Calculated properties

compound, symmetry, system, method, remark, volume per atom [Å3/atom], experimental value
Pd2Te, P63/mmc, -, r2SCAN, -, 19.5, -
TaNbMn₂Fe₂, Imm2, superlattice with 1/1 periodicity, PBEsol, -, 12.5, -
Y2Co3RuGe4, P-4m2, -, r2SCAN, -, 16.2, -
Y₂RuZnC, P4/mmm, -, MACE-MPA-0 (machine-learned potential), -, 19.4, -
NaSrZnBi, F4̄3m, -, PBEsol, -, 28.6, -
3C-silicon carbide, F4̄3m, -, PET-OMAD-S (machine-learned potential), -, 10.3, volume = 10.35 Å³/atom (diffraction)
TiIrRh, P2/c, superlattice with 2/2 periodicity, r2SCAN, -, 14.4, -
CdHgS₂, R3m, -, Stillinger-Weber (force field), -, 25.0, -
HfSnS₄, C2/m, -, rev-vdW-DF2, -, 22.7, -
CuRuAl2, P4/mmm, 3 + 3 superlattice, PET-OMat-S (machine-learned potential), -, 13.4, -
Ti2Ir2SiGe, P-6m2, -, PET-OMat-S (machine-learned potential), -, 14.9, -
LaCoCuSi₂, P4/nmm, -, PBEsol, -, 16.0, -
TaVNi₆, Pmm2, superlattice with 1/1 periodicity, PBEsol, -, 11.4, -
CoNiGa2, P4/mmm, 3 + 3 superlattice, PBEsol, -, 11.7, -
CrIr₃, Pm3̄m, -, optPBE-vdW, -, 14.1, -
RbKNb₂O₆, Amm2, superlattice with 1/1 periodicity, r2SCAN, -, 13.4, -
LaLuV₂O₈, I4̄m2, superlattice with 1/1 periodicity, PET-MAD-S 1.6 (machine-learned potential), -, 13.9, -
TaNbCr3Co, P2/c, 2 + 2 superlattice, MACE-MPA-0 (machine-learned potential), -, 13.6, -
NbNiPt, Pmmm, superlattice with 1/1 periodicity, PBEsol, -, 14.2, -
TiIr₂Cu, P4/mmm, -, r2SCAN, -, 13.8, -
SrCu₂O₂, I4₁/amd, -, r2SCAN, -, 14.7, -
SnPbTe₂, P4/mmm, superlattice with 1/1 periodicity, r2SCAN, -, 33.7, -
CdHgSeS, R3m, 1 + 1 superlattice, PET-OMAD-S (machine-learned potential), -, 21.3, -
Ti₄Fe₂IrRh, P4/mmm, superlattice with 1/1 periodicity, WC, -, 13.7, -
hcp titanium, -, -, vdW-DF-C09, -, 16.8, volume = 17.64 Å³/atom (diffraction)
ScSeF, P4/nmm, -, PBEsol, -, 14.7, -
Pt₂CoNi₂Al₃, R3m, -, MACE-MPA-0 (machine-learned potential), -, 13.2, -
TmAl₃, Pm3̄m, -, PBEsol, -, 18.3, -
WPd₄, I4/m, -, PET-OMAD-S (machine-learned potential), -, 14.5, -
MnFeNi₄GaSi, P4/mmm, superlattice with 3/3 periodicity, r2SCAN, doubtful: it relaxed to a cell whose proportions differ from the given one's by over 8%, 11.5, -
NbMo₂Al, P4/mmm, -, HSE06, -, 15.8, -
AgAuSnO2, C2/c, -, r2SCAN, -, 16.9, -